Computed values

Experimentally, CuGaS2 (I-42d) has a density of 4.2 g/cm³ (gallite) and a = 5.347, c = 10.474 Å (diffraction). chalcopyrite copper gallium sulfide was studied in r²SCAN, where its density equals 4.407 g/cm³, its mean distance to the nearest neighbour equals 2.294 Å, its lattice constant a equals 5.320 Å, its lattice constant c equals 10.51 Å and its mean distance from S to its 4 nearest neighbours equals 2.294 Å.

Within PET-OMat-S (machine-learned potential), the (110) surface of Ca3FeN3 (Cmcm) (12.8 Å film) is found to have a surface energy of 1.12 J/m².

W substituting for Mo (next to 6 Se) in a sheet of NbMo2Se4Te2 (1 in 6) was studied in r²SCAN (remark: doubtful: the cells may differ in a second way, such as a distortion that only some of them made, so their differences needn't come from the stated change), where its work function equals 5.39 eV.

The (110) surface of Zr3TaSi2 (Fmm2) (6.8 Å film) was studied in HSE06, where its computed band gap equals 0.00 eV.